Computed values

orthorhombic GdFeO3 in Pnma; r2SCAN+D4; spin contribution to the Gd magnetic moment: 6.85 μB; spin contribution to the Fe magnetic moment: 3.79 μB
cubic Co2MnSn in Fm-3m; PBE; lattice parameter a: 5.987 Å; vs expt.: a = 5.984 Å